formula, space group, case, functional, remark, result, experiment
Pd14FeTh5 (100) surface, "C2/m, monoclinic", -, DFT (r2SCAN), -, E_vac − EF 3.9 eV, -
TaSi, "C2/m, monoclinic", -, DFT (r2SCAN), -, formation enthalpy -0.5 eV per atom, -
AgNaF2 (11-26) surface, "R-3m, rhombohedral", -, DFT (r2SCAN), -, surface formation energy 0.5 J/m2, -
V3Ti2N5, "C2/m, monoclinic", -, PBEsol+DMFT at 600 K with a fixed double counting, -, magnetic-ion contribution to the states at the poorer edge of the DMFT gap (0 if there is no gap or a wide band sets it) 0.00 %, -
MgNdFrPo3, "Cmcm, orthorhombic", -, r2SCAN+rVV10, 4f moments left out, total magnetic moment per atom 0.0 μB/atom, -
Ga2TeSe2, "I41md, tetragonal", -, DD-RSH-CAM with spin-orbit coupling, -, calculated bandgap energy 2.8 eV, -
Hf3Te5, "C2/c, monoclinic", -, r2SCAN+rVV10, -, density ρ 8.51 g/cm3; signed distance to the hull of all other phases (positive above) 0 meV/atom; E_coh per atom 5.02 eV per atom; total density of states (TDOS) at EF 0.45 per eV per atom, -
MgCoPt2, P4/mmm, -, DFT (PBEsol), -, formation enthalpy -0.4 eV per atom, -
ZrNi2O4, "P-4m2, tetragonal", -, r2SCAN+U, -, cell volume per atom 11 Å³ per atom, -
VAg2LiO4, "P-1, triclinic", -, DFT (r2SCAN), -, cell volume per atom 13 Å³ per atom, -
Ni3Si, Pm-3m, -, DFT (r2SCAN), -, cell volume per atom 10 Å³ per atom, -
ZnHgS2, "Pna21, orthorhombic", -, hybrid DFT (HSE06), -, calculated minimum vertical gap between the valence and conduction bands 1.75 eV, -
Al8W3 (112) surface, "C2/m, monoclinic", -, DFT (r2SCAN), -, E_vac − EF 4.4 eV, -
VMg2Se4F, "P-1, triclinic", -, r2SCAN+rVV10, -, formation enthalpy -1.4 eV per atom, -
Mo2BaO4, "P21212, orthorhombic", -, r2SCAN+U, -, bulk modulus 102 GPa, -
Cd4Pt, "Im-3m, cubic", NSP calculation, DFT (r2SCAN), -, cell volume per atom 24 Å³ per atom, -
RuGa2OS2, "P1, triclinic", -, r2SCAN+rVV10, -, cell volume per atom 18 Å³ per atom, -
ScLaSr2O5, "C2, monoclinic", -, DFT (r2SCAN), -, density ρ 5.23 g/cm3; signed distance to the hull of all other phases (positive above) 41 meV/atom; E_coh per atom 6.27 eV per atom, -
TiY2O7, "C2/m, monoclinic", -, r2SCAN+rVV10, -, total magnetic moment per atom 0.0 μB/atom, -
In2SiF6, "Fm-3m, cubic", -, r2SCAN+rVV10, -, density ρ 4.26 g/cm3; signed distance to the hull of all other phases (positive above) 26 meV/atom; E_coh per atom 4.44 eV per atom, -
Na2CdZnBr4, I-42m, -, G0W0@HSE06, -, minimum direct G0W0 band gap (HSE06 starting point) 4.62 eV; Eg^dir − Eg (HSE06+G0W0) 0.72 eV, -
Mn2Ba3As2Te2, "I4/mmm, tetragonal", -, r2SCAN+rVV10, -, formation enthalpy -1.4 eV per atom, -
Ir4Cu3O12, "Im-3, cubic", -, r2SCAN+U, -, rigidity modulus 88 GPa; Young's modulus 236 GPa, -
sodium metaborate, "I-42d, tetragonal", -, DFT (r2SCAN), -, cell volume per atom 8 Å³ per atom, NaBO2 (R-3c): volume 11.08 Å³/atom (diffraction)
Fe2NiSiO6, "P-1, triclinic", -, hybrid DFT (HSE06), -, largest site-resolved magnetic moment 3.94 μB; magnetization 0.22 T; magnetic energy difference ΔE = E_other − EFM (lowest-energy other order) -125 meV per magnetic atom, -
ReO3-type iron(III) fluoride, "Pm-3m, cubic", -, r2SCAN+U, -, bulk modulus 115 GPa, FeF3 (R-3c): bulk modulus 14 GPa (time-of-flight neutron powder diffraction to 8.28 GPa)
Cs2Cr3H10, C2/m, -, DFT (r2SCAN), -, density ρ 3.35 g/cm3; E_coh per atom 2.48 eV per atom; total density of states (TDOS) at EF 0.048 per eV per atom, -
AuCrF3, C2/m, -, r2SCAN+U, -, largest site-resolved magnetic moment 2.41 μB; magnetization 0.00 T; absolute spin polarisation at the Fermi level 0.00 %, -
manganese orthogermanate, "I-4, tetragonal", -, r2SCAN+U, -, density ρ 4.10 g/cm3, "Mn2GeO4 (δ, Sr2PbO4 type, Pbam): density 5.676 g/cm³ (X-ray density, quenched from high pressure, X-ray diffraction)"
Pd3Ge, "I4/mcm, tetragonal", -, "r2SCAN+DMFT at 600 K with a fixed double counting, paramagnetic", -, "paramagnetic DMFT band gap 0.0 eV; m*/m_band (DMFT) 1.00; max. local √⟨m_z²⟩ (DMFT) 0.69 μB; maximum persistent local moment μ_loc (one Cartesian component, paramagnetic DMFT) 0.00 μB", -
antiperovskite Co3MgC, "Pm-3m, cubic", -, DFT (r2SCAN), -, cell volume per atom 11 Å³ per atom, -
Zn3In2N4, I-4, -, DFT (r2SCAN), -, formation enthalpy 0.1 eV per atom, -